When K2HfS2F2 (C2/m) is calculated with r2SCAN+rVV10, the cell volume per atom is 20.8 Å^3/atom.
We ran r²SCAN on hexagonal SrPtP (P-6m2) and found that its cell volume per atom is 22.0 Å^3/atom.
We ran r2SCAN+rVV10 on triclinic Hg2P2Se6 (P-1) and found that its cell volume per atom is 26.8 Å^3/atom. Experimentally, Hg2P2Se6 (C2/c) has a volume of 25.06 Å³/atom (diffraction).
We ran r2SCAN+rVV10 on orthorhombic NaLi2PH2 (Pmc2_1) and found that its cell volume per atom is 12.8 Å^3/atom.
When LiNiRuGe (Pnma) is calculated with r²SCAN, the cell volume per atom is 11.9 Å^3/atom.
When rhombohedral ZrCl3 (R-3c) is calculated with optB86b-vdW, the cell volume per atom is 27.3 Å^3/atom. As measured, ZrCl3 (C2/m) has a volume of 40.84 Å³/atom (diffraction).
When monoclinic K2ZnI4 (P2_1) is calculated with r2SCAN+rVV10, the cell volume per atom is 39.8 Å^3/atom.
When Zn2GeS4 (I-4) is calculated with r²SCAN, the cell volume per atom is 20.7 Å^3/atom.
When K3V3O6(AsO4)2 (P31m) is calculated with r²SCAN, the cell volume per atom is 15.0 Å^3/atom. Experiment gives K3V3O6(AsO4)2 (Pnma) a volume of 14.89 Å³/atom (298 K, diffraction).
When Cs2LiVS4 (Fddd) is calculated with r²SCAN, the cell volume per atom is 31.2 Å^3/atom. Experimentally, it has a volume of 29.98 Å³/atom (diffraction).
When orthorhombic Rb2ZnO2 (Cmcm) is calculated with r²SCAN, the cell volume per atom is 21.4 Å^3/atom. Measurements on Rb2ZnO2 (P21/c) find a volume of 21.15 Å³/atom (diffraction).
We ran r2SCAN+D4 on monoclinic ordered BiI0.5Br0.5 (C2/m) and found that its cell volume per atom is 38.9 Å^3/atom.
We ran HSE06 on elpasolite Cs2NaSbCl6 and found that its cell volume per atom is 32.2 Å^3/atom.
We ran r2SCAN+rVV10 on trigonal SrZn2N2 (P-3m1) and found that its cell volume per atom is 13.3 Å^3/atom.
We ran r2SCAN+rVV10 on tetragonal Hf2GaSb3 (P-4m2) and found that its cell volume per atom is 21.9 Å^3/atom.
We ran r²SCAN on hexagonal PrMgAu2 (P6_3/mmc) and found that its cell volume per atom is 22.6 Å^3/atom.
We ran r²SCAN on orthorhombic CuIn2 (Cmce) and found that its cell volume per atom is 20.2 Å^3/atom.
We ran r²SCAN on Rb2TiBr6 (Fm-3m) and found that its cell volume per atom is 32.7 Å^3/atom.
We ran r2SCAN+rVV10 on hexagonal KInC4 (P6/mmm) and found that its cell volume per atom is 18.2 Å^3/atom.
We ran r²SCAN on tetragonal Nb2MoAl (P4_2/mmc) and found that its cell volume per atom is 16.6 Å^3/atom.
When LuNiIn4 (Cmcm) is calculated with r²SCAN, the cell volume per atom is 21.3 Å^3/atom.
We ran r²SCAN on monoclinic Li3LaSbP (P2/m) and found that its cell volume per atom is 20.5 Å^3/atom.
When ScAgBe4 (Cmmm) is calculated with r²SCAN, the cell volume per atom is 12.0 Å^3/atom.
We ran r2SCAN+rVV10 on BaAgH (Cmcm) and found that its cell volume per atom is 24.0 Å^3/atom.